Computed values

Compound, Space group, System, Theory, Result, expt.
Mn2InMo3Se8, "R-3m, rhombohedral", -, derived from Berry phases for the Born charges (r²SCAN), mean Born charge of In 3.45 e, -
Zr3SiN, "Cmcm, orthorhombic", -, r2SCAN meta-GGA, "spin polarisation of the current, negative for the minority spin 0.00 %; lowest plasma frequency of any direction 2.18 eV; highest plasma frequency of any direction 4.37 eV; resistivity times mean free path 19.7 10⁻¹⁶ Ω m²; resistivity times mean free path, along the best axis 11.5 10⁻¹⁶ Ω m²; resistivity times mean free path, along the worst axis 36.7 10⁻¹⁶ Ω m²", -
BaCuO2 (barium cuprate), "Cmcm, orthorhombic", -, r2SCAN meta-GGA, volume 16.5 Å³/atom, -
Nd2Er3Te6, "C2/m, monoclinic", -, r2SCAN meta-GGA, phonon-limited resistivity at 300 K along the best direction in r2SCAN 33.26 μΩ cm, -
AgCuCdSiTe4, "I-4, tetragonal", -, r²SCAN+rVV10, bulk modulus 52 GPa, -
8H-silicon carbide, -, -, HSE06 hybrid DFT, theoretical least direct gap 3.85 eV, "SiC (cubic, F-43m): smallest direct gap 6.0 eV (300 K)"
BaLa5Bi6, "C2/m, monoclinic", -, r²SCAN+rVV10, formation energy -1.23 eV/atom, -
ScNbNi2Sn2, "R3m, rhombohedral", -, phonons at Γ and the response to a field (r²SCAN), "static permittivity, as AMSET was given it 26.7; polar phonon's effective energy 33 meV", -
Mn4RuAl5, "P4/m, tetragonal", -, r2SCAN meta-GGA, shear modulus 67 GPa; Young's modulus 167 GPa, -
(131)-oriented Fe2Co3Si surface, "Cmmm, orthorhombic", -, r2SCAN meta-GGA, surface energy 2.36 J/m2, -
schiavinatoite (NbBO4), -, -, "r²SCAN, at 300 K with vibrations", volume at 300 K with vibrations by r2SCAN 8.95 Å³ per atom, volume 8.81 Å³/atom (diffraction)
In4As3Te, I-42m, -, "the Boltzmann equation for a metal (on r²SCAN's electron-phonon coupling, with PBEsol's spin-orbit correction)", "mean free path of electrons at 300 K in r2SCAN, with any correction for spin-orbit coupling 7.4 nm; phonon-limited resistivity at 300 K 41.94 μΩ cm; resistivity at 300 K of a square wire 8 nm wide in r2SCAN, with any correction for spin-orbit coupling 72.2 μΩ cm; Drude lifetime of the electrons at 300 K in r2SCAN, with any correction for spin-orbit coupling 9.5 fs; ratio of the highest to the lowest resistivity by direction in r2SCAN, with any correction for spin-orbit coupling 1.27; phonon-limited resistivity at 300 K along the best direction in r2SCAN, with any correction for spin-orbit coupling 38.99 μΩ cm", -
Ge3Te4, R-3m, (01-15) surface, r²SCAN+rVV10, surface energy 0.36 J/m2, -
Sr2YAg5Se6, "C2/m, monoclinic", -, HSE06 hybrid DFT, theoretical least direct gap 1.96 eV, -
BaZnCl4, "Pnna, orthorhombic", -, HSE06+D3, magnetic moment 0.00 μB/atom, -
WTeSe, "P-3m1, trigonal", -, "AMSET without the carriers' screening of phonons (r²SCAN's bands fitted to HSE06's, with spin-orbit coupling)", share of polar phonons in the pure crystal's scattering of electrons at 900 K 60 %; ratio of the best axis's peak power factor with electrons at 900 K by AMSET to the worst axis's at that doping 2.8; peak power factor with electrons at 900 K by AMSET along the best axis 107.8 μW/(cm K²); conductivity with 10¹⁹ electrons per cm³ at 900 K by AMSET 73 S/cm; mobility with 10¹⁹ electrons per cm³ at 900 K by AMSET 45 cm²/(V s), -
Fe2AlO4 spinel, Fd-3m, -, r²SCAN+U, largest atomic moment 3.77 μB; magnetisation 0.00 T; lead of parallel spins over the best other order -4 meV per magnetic atom, -
HfNiAg, "I4mm, tetragonal", -, r2SCAN meta-GGA, shear modulus 57 GPa; Young's modulus 152 GPa, -
Sr(N3)2 (strontium azide), "Fddd, orthorhombic", -, an optimally tuned hybrid (PBE-based), tuned share of exact exchange at short range 41.5 %; spread of the Wannier function that it's tuned on 2.45 Å², -
MnSn4, "I4/mmm, tetragonal", -, "r²SCAN+DMFT at 600 K with a fixed double counting, paramagnetic, with an assumed rate for phonons", resistivity at 600 K by DMFT 69 μΩ cm; Seebeck coefficient at 600 K by DMFT 6.8 μV/K, -
Zn2W3O8, P63mc, -, Boltzmann equation in r²SCAN+U, "share of the lattice thermal conductivity that is tunnelling between modes at 300 K by the Boltzmann equation in r2SCAN+U 2.01 %; ratio of the best direction's lattice thermal conductivity to the worst's at 300 K by the Boltzmann equation in r2SCAN+U 2.09; lattice thermal conductivity in its worst direction at 300 K by the Boltzmann equation in r2SCAN+U 6.93 W/(m K); mean width of the phonons, as a share of their frequency, at 300 K by the Boltzmann equation in r2SCAN+U 1.09 %; mean lattice thermal conductivity in r2SCAN+U at 300 K 12.0 W/(m K)", -
Hf2C, "Fd-3m, cubic", -, r2SCAN meta-GGA, formation energy -0.77 eV/atom, -
Sc6AsS5, C2/m, -, r2SCAN meta-GGA, density 3.85 g/cm³; energy above competing phases 12 meV/atom; cohesive energy 5.51 eV/atom; states at Fermi level 0.50 per eV per atom, -
Al2SiTe, "I-42d, tetragonal", -, r2SCAN meta-GGA, density 3.29 g/cm³; energy above competing phases 37 meV/atom; cohesive energy 3.73 eV/atom, -
CsSi3As3, "Pbam, orthorhombic", -, r2SCAN meta-GGA, density 3.74 g/cm³; energy above competing phases -56 meV/atom; cohesive energy 3.67 eV/atom, -
NbW3, "Fm-3m, cubic", -, r²SCAN+rVV10, magnetic moment 0.00 μB/atom, -
U2Co2Al, "P4/mbm, tetragonal", -, r2SCAN meta-GGA, density 12.01 g/cm³; energy above competing phases 118 meV/atom; cohesive energy 4.94 eV/atom; states at Fermi level 0.83 per eV per atom, "density 11.85 g/cm³ (U3Si2 type, X-ray density)"
V2InC, "P63/mmc, hexagonal", -, "phonons alone in r²SCAN, at 300 K", "mean free path of electrons at 300 K in r2SCAN, with any correction for spin-orbit coupling 5.4 nm; phonon-limited resistivity at 300 K in r2SCAN, with any correction for spin-orbit coupling 26.68 μΩ cm", -
(112)-oriented Rb2OsO5 surface, "I4mm, tetragonal", -, r2SCAN meta-GGA, surface energy 0.17 J/m2, -
Cu2ZnSiTe2Se2, C2, -, HSE06 hybrid DFT, theoretical least direct gap 1.46 eV, -
Sc2In4O9, "P-3c1, trigonal", -, the Bethe-Salpeter equation (on r²SCAN's bands), binding energy of the lowest singlet exciton by the Bethe-Salpeter equation 0.238 eV; separation of the lowest singlet from the first that isn't dark 0.000 meV; height of the first bright exciton above the lowest singlet 126 meV, -
ZrGe2 (zirconium digermanide), "Cmcm, orthorhombic", -, "Meep, on r²SCAN", contrast of the mask's dense lines 91.2 %; mask's difference in best focus between two pitches 11.1 nm, -